Compound & Symmetry & System & Theory & Remark & Result & experiment \\
\hline
GaAlCu$_2$O$_4$ & P$\bar{3}$m1 & -2% biaxial strain in the (0001) plane & DFT (PBE) & - & unit-cell edge length a 2.889 Å; lattice constant c 11.58 Å; volumetric mass density 5.709 g/cm³; nearest-neighbor distance averaged over all atoms 1.896 Å; distance from aluminum to the closest atom in its first coordination shell 1.929 Å; largest Al–ligand distance in the first coordination shell 1.929 Å & - \\
CdZnS2 & P3m1 & -2.4% uniaxial strain along [0001] & DFT (PBEsol) & - & unit-cell edge length a 3.969 Å; lattice constant c 6.375 Å; volumetric mass density 4.620 g/cm³; nearest-neighbor distance averaged over all atoms 2.364 Å; distance from cadmium to the closest atom in its first coordination shell 2.475 Å; largest Cd–ligand distance in the first coordination shell 2.496 Å & - \\
BaMnSb2 & I4/mmm & +1% biaxial strain in the (001) plane & DFT (PBE) & - & unit-cell edge length a 4.504 Å; lattice constant c 24.34 Å; volumetric mass density 5.864 g/cm³; nearest-neighbor distance averaged over all atoms 3.063 Å; distance from antimony to the closest atom in its first coordination shell 2.742 Å; largest Sb–ligand distance in the first coordination shell 3.185 Å & unstrained BaMnSb2 (I4/mmm): a = 4.53, c = 24.34 Å (diffraction) \\
MnI2 & P-3m1 & at 2 GPa & rev-vdW-DF2 & not the ground state & unit-cell edge length a 4.023 Å; lattice constant c 6.498 Å; volumetric mass density 5.630 g/cm³; nearest-neighbor distance averaged over all atoms 2.854 Å; distance from iodine to the closest atom in its first coordination shell 2.854 Å; largest I–ligand distance in the first coordination shell 2.854 Å & MnI2 (CdI2 type, P-3m1) at ambient pressure: density 5.04 g/cm³ (from neutron lattice constants); MnI2 (P-3m1) at ambient pressure: a = 4.16 Å \\
MnFePd3Ni3 & Amm2 & +3% biaxial strain in the (001) plane & DFT (PBEsol) & - & unit-cell edge length a 3.792 Å; b lattice parameter 7.668 Å; lattice constant c 7.051 Å; volumetric mass density 9.819 g/cm³; nearest-neighbor distance averaged over all atoms 2.546 Å; distance from nickel to the closest atom in its first coordination shell 2.530 Å & - \\
CuTi & P$\bar{6}$m2 & - & DFT (PBE) & - & unit-cell edge length a 2.707 Å; lattice constant c 4.554 Å; volumetric mass density 6.401 g/cm³; nearest-neighbor distance averaged over all atoms 2.707 Å & CuTi (amorphous): density 6.25 g/cm³ \\
Sn$_2$CdMgO$_6$ & R3 & -0.5% biaxial strain in the (0001) plane & DFT (PBEsol) & - & unit-cell edge length a 5.371 Å; lattice constant c 14.49 Å; volumetric mass density 6.469 g/cm³; nearest-neighbor distance averaged over all atoms 2.067 Å; distance from magnesium to the closest atom in its first coordination shell 2.077 Å; largest Mg–ligand distance in the first coordination shell 2.192 Å & - \\
ZrHf$_2$CN$_2$ & I4/mmm & -1.6% biaxial strain in the (001) plane & DFT (PBE) & - & unit-cell edge length a 3.193 Å; lattice constant c 13.96 Å; volumetric mass density 11.39 g/cm³; nearest-neighbor distance averaged over all atoms 2.260 Å; distance from carbon to the closest atom in its first coordination shell 2.258 Å; largest C–ligand distance in the first coordination shell 2.273 Å & - \\
CaAg & Cmcm & - & r2SCAN meta-GGA & - & unit-cell edge length a 4.115 Å; b lattice parameter 11.32 Å; lattice constant c 4.617 Å; volumetric mass density 4.569 g/cm³; nearest-neighbor distance averaged over all atoms 3.016 Å; distance from silver to the closest atom in its first coordination shell 2.846 Å & a = 4.058, b = 11.457, c = 4.654 Å (diffraction, on the paper's own axes) \\
MnPtMgO$_4$ & Imma & spins ferromagnetic & DFT (PBEsol) & - & unit-cell edge length a 5.715 Å; b lattice parameter 6.022 Å; lattice constant c 9.380 Å; volumetric mass density 6.961 g/cm³; nearest-neighbor distance averaged over all atoms 1.958 Å & - \\
NiLiO$_2$ & C2/m & +4.5% biaxial strain in the (100) plane & DFT (PBEsol) & - & unit-cell edge length a 4.922 Å; b lattice parameter 2.897 Å; lattice constant c 5.265 Å; volumetric mass density 4.679 g/cm³; strain perpendicular to the (100) plane -4.201 % & unstrained NiLiO2 (layered, R-3m): density 4.8 g/cm³ (theoretical (crystallographic) density) \\
Zn$_2$CdMgS$_4$ & P3m1 & - & DFT (PBEsol) & - & unit-cell edge length a 3.912 Å; lattice constant c 12.89 Å; volumetric mass density 3.847 g/cm³; nearest-neighbor distance averaged over all atoms 2.362 Å; distance from sulfur to the closest atom in its first coordination shell 2.315 Å; largest S–ligand distance in the first coordination shell 2.511 Å & - \\
Sr3CoCrO6 & R-3c & - & PBE+U & - & unit-cell edge length a 9.607 Å; lattice constant c 10.74 Å & - \\
Mo$_2$N & R$\bar{3}$m & - & r2SCAN meta-GGA & - & unit-cell edge length a 2.884 Å; lattice constant c 14.99 Å; volumetric mass density 9.495 g/cm³; nearest-neighbor distance averaged over all atoms 2.148 Å & Mo2N (fcc, Fm-3m): density 9.46 g/cm³ \\
Al$_2$GaIn$_2$Sb$_5$ & Cm & - & DFT (PBE) & - & unit-cell edge length a 23.44 Å; b lattice parameter 4.516 Å; lattice constant c 6.384 Å; volumetric mass density 4.914 g/cm³; nearest-neighbor distance averaged over all atoms 2.729 Å; angle between the a and c axes of the conventional cell 105.8 degrees & - \\
HfZrTi2Si4 & Pm & - & DFT (PBEsol) & - & unit-cell edge length a 5.121 Å; b lattice parameter 3.699 Å; lattice constant c 6.710 Å; volumetric mass density 6.240 g/cm³; nearest-neighbor distance averaged over all atoms 2.524 Å; angle between the a and c axes of the conventional cell 90.08 degrees & - \\